* YHfNbAl in Pmm2: PET-OMat-S (machine-learned potential) shear modulus (VRH average) 13.37 GPa, E_VRH 38.04 GPa, Poisson's ratio (Voigt–Reuss–Hill average) 0.423, longitudinal sound speed in the polycrystalline material 3.675 km/s, polycrystalline transverse sound velocity 1.343 km/s, Debye temperature from elastic constants 162.8 K
* PbSnBr6 in P312: SevenNet-l3i5+D3(BJ) (machine-learned potential) shear modulus (VRH average) 3.12 GPa, E_VRH 8.50 GPa, C11 17.34 GPa, C12 10.55 GPa, C13 4.48 GPa, C33 19.50 GPa
* Pt7Ni in P2/m: MEAM (force field) shear modulus (VRH average) 68.44 GPa, E_VRH 189.7 GPa, Poisson's ratio (Voigt–Reuss–Hill average) 0.386, longitudinal sound speed in the polycrystalline material 4.258 km/s, polycrystalline transverse sound velocity 1.838 km/s, Debye temperature from elastic constants 253.0 K
* zinc-blende SiGe in F-43m: DFT-PBEsol shear modulus (VRH average) 54.87 GPa, E_VRH 132.9 GPa, C11 131.7 GPa, C12 49.08 GPa, C44 66.37 GPa
* Fe5Pt2Ni3 in P2/m: PET-OMat-S (machine-learned potential) shear modulus (VRH average) 84.42 GPa, E_VRH 217.8 GPa, Poisson's ratio (Voigt–Reuss–Hill average) 0.290, longitudinal sound speed in the polycrystalline material 5.022 km/s, polycrystalline transverse sound velocity 2.733 km/s, Debye temperature from elastic constants 391.9 K
* ordered In0.5Sc0.25Al0.25N in P3m1, in the In2GaAlN4 lattice: PET-MAD-S 1.6 (machine-learned potential) shear modulus (VRH average) 55.85 GPa, E_VRH 153.1 GPa, C11 279.7 GPa, C12 154.8 GPa, C13 150.4 GPa, C33 298.7 GPa
* rock-salt InN: DFT (r2SCAN) shear modulus (VRH average) 109.3 GPa, E_VRH 274.2 GPa, C11 293.2 GPa, C12 132.1 GPa, C44 134.1 GPa
* MnFePtCo in P4mm: MACE-MPA-0 (machine-learned potential) shear modulus (VRH average) 63.90 GPa, E_VRH 171.7 GPa, C11 265.7 GPa, C12 94.84 GPa, C13 182.3 GPa, C33 224.3 GPa
* CuScTe2 in R-3m: PET-OMAD-S (machine-learned potential) shear modulus (VRH average) 22.92 GPa, E_VRH 61.57 GPa, Poisson's ratio (Voigt–Reuss–Hill average) 0.343, longitudinal sound speed in the polycrystalline material 3.840 km/s, polycrystalline transverse sound velocity 1.877 km/s, Debye temperature from elastic constants 220.1 K
* Ru2RhCo in P2/m: MACE-MPA-0 (machine-learned potential) shear modulus (VRH average) 157.5 GPa, E_VRH 395.8 GPa, Poisson's ratio (Voigt–Reuss–Hill average) 0.257, longitudinal sound speed in the polycrystalline material 6.537 km/s, polycrystalline transverse sound velocity 3.741 km/s, Debye temperature from elastic constants 520.6 K
* Li2HfWO6 in P4/m: DFT-PBEsol shear modulus (VRH average) 91.46 GPa, E_VRH 226.9 GPa, C11 224.7 GPa, C12 110.1 GPa, C13 48.14 GPa
* In4TeSeS2 in P3m1: PET-OMat-S+D3(BJ) (machine-learned potential) shear modulus (VRH average) 14.73 GPa, E_VRH 37.64 GPa, C11 61.91 GPa, C12 23.28 GPa, C13 14.34 GPa, C33 37.07 GPa
* hexagonal ZnTe in P6_3mc: DFT-PBEsol shear modulus (VRH average) 23.97 GPa, E_VRH 62.12 GPa, C11 85.04 GPa, C12 37.54 GPa, C13 27.46 GPa; vs lab value: ZnTe (F-43m): shear modulus 23 GPa (polycrystal, 298 K), Young's modulus 60 GPa (polycrystal, 298 K)
* Co10B4CTe in I422: MACE-MPA-0 (machine-learned potential) shear modulus (VRH average) 78.78 GPa, E_VRH 212.8 GPa, C11 325.5 GPa, C12 199.9 GPa, C13 179.9 GPa, C33 370.3 GPa
* SiSn in Imm2: DFT-PBE shear modulus (VRH average) 28.57 GPa, E_VRH 72.22 GPa, Poisson's ratio (Voigt–Reuss–Hill average) 0.264, Vickers hardness HV from an empirical formula 4.313 GPa, longitudinal sound speed in the polycrystalline material 4.631 km/s, polycrystalline transverse sound velocity 2.622 km/s
* rock-salt BN: DFT-PBEsol shear modulus (VRH average) 342.6 GPa, E_VRH 800.1 GPa, C11 577.2 GPa, C12 313.1 GPa, C44 634.7 GPa; vs lab value: BN (hexagonal, P63/mmc): Young's modulus 84 GPa (ceramic, hot-pressed, parallel direction); BN (zincblende, F-43m): shear modulus 410 GPa (ceramic, resonance ultrasound spectroscopy with micromechanics correction)
* Pb4SSe3 in Pmmm: MACE-MPA-0 (machine-learned potential) shear modulus (VRH average) 22.21 GPa, E_VRH 57.25 GPa
* CrNbO4 in Cmmm: MACE-MPA-0 (machine-learned potential) shear modulus (VRH average) 90.37 GPa, E_VRH 237.1 GPa, Poisson's ratio (Voigt–Reuss–Hill average) 0.312, longitudinal sound speed in the polycrystalline material 8.057 km/s, polycrystalline transverse sound velocity 4.211 km/s, Debye temperature from elastic constants 624.2 K; vs lab value: CrNbO4 (alloy, P42/mnm): shear modulus 100 GPa, Young's modulus 253 GPa
* BaMgF2Cl2 in Cm: PET-MAD-S 1.6 (machine-learned potential) shear modulus (VRH average) 14.10 GPa, E_VRH 38.05 GPa, Poisson's ratio (Voigt–Reuss–Hill average) 0.349, longitudinal sound speed in the polycrystalline material 4.150 km/s, polycrystalline transverse sound velocity 1.998 km/s, Debye temperature from elastic constants 241.7 K
* NaAgTaNbO6 in R3: MACE-MPA-0 (machine-learned potential) shear modulus (VRH average) 28.90 GPa, E_VRH 77.10 GPa, C11 182.2 GPa, C12 98.09 GPa, C13 35.91 GPa, C33 81.21 GPa
* open-framework Si (Si24) in Cmcm: PET-OMAD-S (machine-learned potential) shear modulus (VRH average) 43.35 GPa, E_VRH 109.7 GPa, Poisson's ratio (Voigt–Reuss–Hill average) 0.265, Vickers hardness HV from an empirical formula 6.546 GPa, longitudinal sound speed in the polycrystalline material 7.921 km/s, polycrystalline transverse sound velocity 4.476 km/s; vs lab value: Si (Fd-3m): shear modulus 66.6 GPa (isotropic aggregate from single-crystal data), Poisson's ratio 0.28 (298 K), Vickers hardness 12 GPa, longitudinal speed of sound 8.4 km/s (298 K), transverse speed of sound 5.34 km/s; Si (phase not stated): Young's modulus 160 GPa (polycrystal, microscale structure)
* Th3Pb2 in P4/mbm: SevenNet-l3i5 (machine-learned potential) shear modulus (VRH average) 21.18 GPa, E_VRH 57.94 GPa, C11 98.30 GPa, C12 60.84 GPa, C13 65.73 GPa, C33 79.40 GPa
* CsPbI3 in Pm-3m, in the CsPbBr3 lattice: MACE-MPA-0 (machine-learned potential) shear modulus (VRH average) 8.48 GPa, E_VRH 23.34 GPa, C11 68.24 GPa, C12 13.04 GPa, C44 2.74 GPa, Poisson's ratio (Voigt–Reuss–Hill average) 0.376
* PdFe in R-3m: EAM (force field) (remark: not the ground state) shear modulus (VRH average) 51.41 GPa, E_VRH 139.1 GPa, C11 255.0 GPa, C12 127.7 GPa, C13 99.94 GPa, C33 251.5 GPa
* Ga3As2Sb in P3m1: DFT (r2SCAN) shear modulus (VRH average) 40.36 GPa, E_VRH 100.2 GPa, C11 123.4 GPa, C12 39.31 GPa, C13 30.43 GPa, C33 135.3 GPa
* moissanite-6H (SiC), starting from the P63mc structure: DFT-PBEsol shear modulus (VRH average) 184.8 GPa, E_VRH 434.4 GPa, C11 493.1 GPa, C12 116.9 GPa, C13 60.91 GPa; vs lab value: shear modulus 195 GPa (α (mainly 6H), ceramic, hot-pressed, Al-based sintering aid, ultrasonic wave speeds), Young's modulus 450 GPa (6H, approximate value), C11 502 GPa (6H, single crystal), C12 95 GPa (6H, single crystal), C13 52 GPa (6-layer polytype, single crystal, 300 K)
* ordered AgGa0.25Al1.75 in R3m: MACE-MPA-0 (machine-learned potential) shear modulus (VRH average) 17.38 GPa, E_VRH 48.20 GPa, C11 102.5 GPa, C12 58.09 GPa, C13 52.19 GPa, C33 107.9 GPa
* sphalerite ZnSe: DFT-PBEsol shear modulus (VRH average) 29.37 GPa, E_VRH 76.69 GPa, C11 89.99 GPa, C12 53.61 GPa, C44 40.50 GPa; vs lab value: shear modulus 29.1 GPa, Young's modulus 70.97 GPa, C11 89.5 GPa (zinc blende), C12 48.81 GPa (cubic, single crystal, 298 K), C44 40.2 GPa (cubic)
* GaAlPBi in Ima2: PET-OMat-S (machine-learned potential) shear modulus (VRH average) 28.17 GPa, E_VRH 71.38 GPa, maximum zone-centre phonon frequency ω_max of the modelled cell 407.0 cm^-1, total energy with respect to the Pmm2-ordered phase 13.93 meV/atom, Poisson's ratio (Voigt–Reuss–Hill average) 0.267, longitudinal sound speed in the polycrystalline material 4.114 km/s
* ordered Al0.75Ga0.25H3 in R-3m: SevenNet-0 (machine-learned potential) shear modulus (VRH average) 20.45 GPa, E_VRH 48.62 GPa, C11 56.81 GPa, C12 12.48 GPa, C13 9.36 GPa, C33 58.21 GPa
* TiNbCu4 in F-43m: MACE-MPA-0 (machine-learned potential) shear modulus (VRH average) 56.56 GPa, E_VRH 150.2 GPa, C11 218.2 GPa, C12 109.1 GPa, C44 57.93 GPa, Poisson's ratio (Voigt–Reuss–Hill average) 0.328
* WTaIrPt in Pmm2: MACE-MPA-0 (machine-learned potential) shear modulus (VRH average) 114.9 GPa, E_VRH 305.6 GPa, Poisson's ratio (Voigt–Reuss–Hill average) 0.330, longitudinal sound speed in the polycrystalline material 4.770 km/s, polycrystalline transverse sound velocity 2.403 km/s, Debye temperature from elastic constants 320.4 K